ErP (Fm-3m): calculated and measured properties

Density. Calculations give 7.742 g/cm³ with PBEsol and 7.48 g/cm³ with r2SCAN. Measurements give 7.472 g/cm³ (X-ray).

Lattice constant a. Calculations give 5.644 Å with PBE and 5.54 Å with PBEsol. Experiment gives 5.595 Å, 5.606 Å (NaCl type) and 5.6 Å (powder).